First-principles data

DFT (r2SCAN) run on C15 ScAl₂ finished: volume = 17.9 Å³ per atom
DFT (r2SCAN) run on Y₃Cu₅ [Cmcm, No. 63] finished: volume = 18.8 Å³ per atom
r²SCANh run on LuGa28Al3O48 [P1] finished: volume = 10.4 Å³ per atom
DFT (r2SCAN) run on AlZr₄N₃ [P6₃/mmc, No. 194] finished: volume = 14.2 Å³ per atom
r²SCAN+rVV10 run on wurtzite-derived Zn₃MoN₄ finished: volume = 12.0 Å³ per atom [observed: volume 12.33 Å³/atom (295 K, diffraction)]
DFT (r2SCAN) run on calcium metagermanate [C2/c, No. 15] finished: volume = 14.1 Å³ per atom [observed: CaGeO3 (Pnma): volume 10.32 Å³/atom (diffraction)]
DFT (r2SCAN) run on MgSc₂Si₂O₈ [P2₁/c, No. 14] finished: volume = 11.7 Å³ per atom
HSE06+D3 run on CsNdCdTe₃ [Cmcm, No. 63] finished: volume = 36.2 Å³ per atom [observed: volume 38.20 Å³/atom (293 K, diffraction)]
r²SCAN+rVV10 run on α-tin(II) oxide finished: volume = 17.2 Å³ per atom [observed: volume 18.13 Å³/atom (296 K, diffraction)]
r²SCANh run on Mg16ZrSn15O48 [R3] finished: volume = 11.2 Å³ per atom
DFT (r2SCAN) run on Al₂SiTe [P3̄m1, No. 164] finished: volume = 26.7 Å³ per atom
DFT (r2SCAN) run on Fe8Co2Ga [C2/m] finished: volume = 11.7 Å³ per atom